Simulation summary

At the DFT-HSE06 level, MgNi2Te3 in P6322 (under biaxial strain of +1.6% in the (0001) plane) shows a mean atomic volume of 20.8 Å³ per atom.

According to CHGNet 0.3.0 (machine-learned potential), delta-Al3Pd2 has a mean atomic volume of 16.3 Å³ per atom.

According to DFT-r2SCAN, Na2CO3 in P63/mmc (-1.5% biaxial strain in the (0001) plane) has a mean atomic volume of 11.9 Å³ per atom. In the lab, unstrained Na2CO3 (C2/m) shows a volume of 11.52 Å³/atom (diffraction).

According to DFT (LDA), BiLi3O4 in I-43m has a mean atomic volume of 9.9 Å³ per atom.

At the DFT-PBEsol level, Ga2Al4N3As3 in P3m1 (+1.6% uniaxial strain along [1-100]) shows a mean atomic volume of 16.3 Å³ per atom.

At the r2SCAN+D3(BJ) level, Se2TeTi in Pm shows a mean atomic volume of 23.1 Å³ per atom.

According to DFT-PBEsol, Ba3FeMn2O9 in P3m1 has a mean atomic volume of 12.0 Å³ per atom.

At the DFT-PBEsol level, CoIr2W in Amm2 shows a mean atomic volume of 13.4 Å³ per atom.

At the DFT (LDA) level, CdHgS3Zn in P3m1 shows a mean atomic volume of 22.3 Å³ per atom.

At the vdW-DF3-opt2 level, SrAuAs in P63/mmc shows a mean atomic volume of 24.6 Å³ per atom.

At the DFT-PBEsol level, LuNi2 Laves phase in Fd-3m shows a mean atomic volume of 14.1 Å³ per atom. In the lab, it shows a volume of 14.69 Å³/atom (diffraction).

According to TM, ThSi2-type Si2Y in I41/amd has a mean atomic volume of 18.6 Å³ per atom. As measured, Si2Y (P6/mmm) has a volume of 17.53 Å³/atom (diffraction).